Computed values

When bulk AgSbS2 (miargyrite, monoclinic, Cc) is measured, the band gap is 1.72 eV (powder, diffuse reflectance spectroscopy). r²SCAN gives the AgSbS2(001) surface (P2/c) (10.8 Å thick film) a calculated band-gap energy of 1.60 eV. rigid-ion Morse (force field) predicts that ZrSrBa5O8 (Immm) has a transverse acoustic velocity v_T in polycrystalline form of 2.464 km/s and a Debye temperature derived from elastic moduli of 298.1 K. mBEEF predicts that the point defect Sb(Si) in YMg2Si2 (P2/m) (1-in-12 replacement) (remark: doubtful: it includes the strain energy of another functional's geometry) has a substitution energy E_sub of 0.35 eV. PBEsol+DMFT gives the AgCoTi4(110) surface (P4/mmm) (8.3 Å thick film) a calculated band-gap energy of 0.00 eV.